First-principles data

fluorite-type SiO2 in Fm-3m; HSE06@PBE; calculated smallest direct gap 3.596 eV; vs measured: SiO2 (P42/mnm): optical gap 8.75 eV (single crystal, 290 K, optical absorption threshold)
Sr2SnTiO6 in P4/mmm; HSEsol; calculated smallest direct gap 3.728 eV
wurtzite BeO, uniaxial strain ε = +1.5% along [0001]; TPSS; calculated smallest direct gap 7.625 eV; vs measured: unstrained BeO (wurtzite, P63mc): band gap 10.6 eV
In4Se3S in P3m1; B3LYP; calculated smallest direct gap 1.478 eV
TlSbS2 in R-3m; PBEsol (remark: doubtful: the gap is so narrow that the bands may be crossed or inverted); calculated smallest direct gap 0.092 eV; vs measured: TlSbS2 (P-1): smallest direct gap 1.69 eV (300 K, reflectivity)
WSeTe in P6_3mc, uniaxial strain ε = +1% along [11-20]; HSE06@PBE; calculated smallest direct gap 1.875 eV
GeSiC2 in P63mc; B3LYP; calculated smallest direct gap 5.313 eV
NaBiZr2O6 in R3, at 4 GPa; PBE; calculated smallest direct gap 3.030 eV
Sc2O2Se in I4/mmm; HSEsol; calculated smallest direct gap 3.113 eV
WMoS2Se2 in Pm; r2SCAN; calculated smallest direct gap 1.319 eV; vs measured: WMoS2Se2 (alloy, P63/mmc): optical gap 1.74 eV (nanostructure, UV-Vis absorbance)
cubic perovskite BaTiO3, -2.4% biaxial strain in (001), no Poisson relaxation; GW (G0W0 from PBEsol); calculated smallest direct gap 3.348 eV; vs measured: unstrained BaTiO3 (Pm-3m): band gap 3.41 eV (thermal gap from high-temperature equilibrium conductivity (above 600 C), conductivity minimum vs PO2)
SnGeBi4Te8, isolated sheet; GLLB-SC; calculated smallest direct gap 0.696 eV
K2PtSeS in Pmmm, (001)-plane biaxial strain: -0.8%; RPBE; calculated smallest direct gap 1.768 eV
In3PAs2 in I-4m2; HSE06; calculated smallest direct gap 0.741 eV; vs measured: In3PAs2 (alloy, F-43m): band gap 0.7 eV (0 K, transmission edge and photoluminescence)
In2AlAs3 in I-4m2; HSE06; calculated smallest direct gap 0.828 eV
Ge3Si in R-3m, +0.5% biaxial strain in the (0001) plane; GFN1-xTB (tight binding); calculated smallest direct gap 0.573 eV